Calculated properties

r²SCAN+rVV10 predicts that Ba2La2Bi3 (space group R-3m) has a shear modulus of 12 GPa and a Young's modulus of elasticity of 30 GPa.
r²SCAN+rVV10 predicts that tetragonal In5Mg3Te12Tl (space group #82) has an E_form of -0.56 eV/atom.
r²SCAN+rVV10 gives Cu_i in rhombohedral InMg2Sc7Se2Te14Ti (space group #160) (remark: in a cell of 27 atoms) an Eb of one added Cu atom of 0.21 eV and a volume change on inserting one Cu atom of 5.1 Å3.
DFT-LDA predicts that Zr3TaC4 (space group Pm-3m) has a volume of 12.0 Å³ per atom.
HSE gives tetragonal silver tungsten sulfide (space group #121) a magnetic moment per atom of 0.00 Bohr magnetons per atom.
r²SCAN+rVV10 predicts that monoclinic ordered K0.5Na0.5SbS2 (space group #5) has an E_form of -0.82 eV/atom.
an estimate of Ce³⁺'s light (PBEsol ΔSCF and a learned potential's force constants, scaled to measurement) predicts that orthorhombic CaLuO4Y (space group #62) has a predicted energy of the 5d–4f luminescence of Ce³⁺ of 2.10 eV.
HSE predicts that Zn2Ta2NF11 (space group Cmmm) has a volume of 15.8 Å³ per atom.
r²SCAN+U predicts that monoclinic F4Li2Ni3O2 (space group #12) has a shear modulus of 53 GPa and a Young's modulus of elasticity of 133 GPa.
r²SCAN gives NaLi5Cu3Sn3 (space group P3m1) a D_calc of 5.09 g cm⁻³, a formation energy with respect to competing phases of 34 meV atom⁻¹, an atomization energy per atom of 2.81 eV/atom and a total DOS at the Fermi energy of 0.28 per eV per atom.
r²SCAN gives rhombohedral Ag4Al3Cd2 (space group #160) a D_calc of 7.81 g cm⁻³, a formation energy with respect to competing phases of 27 meV atom⁻¹, an atomization energy per atom of 2.73 eV/atom and a total DOS at the Fermi energy of 0.19 per eV per atom.
r²SCAN predicts that Mn3Fe3SiBP (space group P-6) has an E_form of -0.39 eV/atom.
r²SCAN+U predicts that rhombohedral Co5Ni10O16 (space group #166) (remark: the magnetic order is undecided) has a magnetic moment per atom of 0.03 Bohr magnetons per atom.
r²SCAN gives Ir2Ga2Sn (space group Pcca) an E_form of -0.40 eV/atom.
r²SCAN predicts that monoclinic HfLuNO5Sr3 (space group #9) has a calculated energy gap of 2.98 eV.
r²SCAN+rVV10 gives MgInO(PO4) (space group Pnma) an E_form of -2.52 eV/atom.